First-principles data

Within PBEsol, the (11-20) surface of Zr2VC (P63/mmc) (8.0 Å film) (remark: doubtful: the cells may differ in a second way, such as a distortion that only some of them made, so their differences needn't come from the stated change) is found to have a magnetic moment per atom of 0.0 Bohr magnetons per atom.

Fe2CoSn3 (Cmmm) was studied in PBEsol, where its magnetic moment per atom equals 0.4 Bohr magnetons per atom.

Within HISS, RhCo5Mo2 (Amm2, no. 38) is found to have a magnetic moment per atom of 1.1 Bohr magnetons per atom.

Within HSE06, BiAgNi6 (P4/mmm, no. 123) (remark: doubtful) is found to have a magnetic moment per atom of 0.4 Bohr magnetons per atom.

Within r2SCAN, rhombohedral europium oxide fluoride is found to have a magnetic moment per atom of 2.0 Bohr magnetons per atom.

A slab cut parallel to the (0001) plane of NiBa2F6 (thickness t ≈ 9 Å (ordered-cell indices), Pb substitution at the outermost Ba sites) was studied in r2SCAN, where its magnetic moment per atom equals 0.2 Bohr magnetons per atom.

FeTaGe (P63mc, no. 186) was studied in HSEsol, where its magnetic moment per atom equals 0.6 Bohr magnetons per atom.

quaternary Heusler CoFeCrGe (F-43m, no. 216) was studied in BEEF-vdW, where its magnetic moment per atom equals 0.8 Bohr magnetons per atom. Measurements on it find a saturation moment per atom of 0.7625 μB (polycrystal, 1.8 K, VSM).

Within PBEsol, the (10-10) surface of Y2RuFe3 (P63/mmc) (8.7 Å film) is found to have a magnetic moment per atom of 0.9 Bohr magnetons per atom.

The (100) surface of Mn2ZrWO8 (Cmmm) (9.7 Å film) was studied in GAM (remark: not the ground state), where its magnetic moment per atom equals 0.7 Bohr magnetons per atom.

Within rVV10, a 2D sheet of PtVS4 (C2/m, no. 12) (2-layer) is found to have a magnetic moment per atom of 0.2 Bohr magnetons per atom.

Ni2Ba3O6(101) (I4/mmm, no. 139) (3.8-Å-thick slab) was studied in HSE06, where its magnetic moment per atom equals 0.2 Bohr magnetons per atom.

Y2CrMnO6 (P21/c) was studied in r2SCAN+rVV10 (remark: not the ground state), where its magnetic moment per atom equals 0.7 Bohr magnetons per atom.

Within r2SCAN, Pd2NpSi2(100) (I4/mmm, no. 139) (4.0-Å-thick slab) (remark: not the ground state) is found to have a magnetic moment per atom of 0.8 Bohr magnetons per atom.

L12 Tl3Tb(111) (5.4-Å-thick slab) was studied in LDA (remark: not the ground state), where its magnetic moment per atom equals 1.4 Bohr magnetons per atom.

A slab cut parallel to the (0001) plane of Co2Ir2Ru (thickness t ≈ 10 Å (ordered-cell indices), Ag substitution at the outermost Ir sites) was studied in LDA, where its magnetic moment per atom equals 0.4 Bohr magnetons per atom.

Within PBEsol, Al2FeMn(110) (Fm-3m, no. 225) (6.1-Å-thick slab) is found to have a magnetic moment per atom of 1.0 Bohr magnetons per atom.

Within TM, InIr2U2 (P4/mbm, no. 127) is found to have a magnetic moment per atom of 0.5 Bohr magnetons per atom.

Within r2SCAN, cobalt metal(0001) (P6/mmm, no. 191) (6.4-Å-thick slab) is found to have a magnetic moment per atom of 1.9 Bohr magnetons per atom.

CuPt2Co2(010) (Imm2, no. 44) (7.2-Å-thick slab) was studied in BLYP, where its magnetic moment per atom equals 0.8 Bohr magnetons per atom.

Within PBEsol, Ni3V2(110) (Cmcm, no. 63) (8.3-Å-thick slab) is found to have a magnetic moment per atom of 0.2 Bohr magnetons per atom.

Within PBEsol+SOC, the (11-20) surface of PdCo2NiGe2 (P3m1) (4.0 Å film) is found to have a magnetic moment per atom of 0.5 Bohr magnetons per atom.

Within r2SCAN+rVV10, FeSbSe(001) (P21/c, no. 14) (11.3-Å-thick slab) is found to have a magnetic moment per atom of 0.6 Bohr magnetons per atom.

Within PBEsol, Tl2LiMnH6 (P-3m1) is found to have a magnetic moment per atom of 0.2 Bohr magnetons per atom.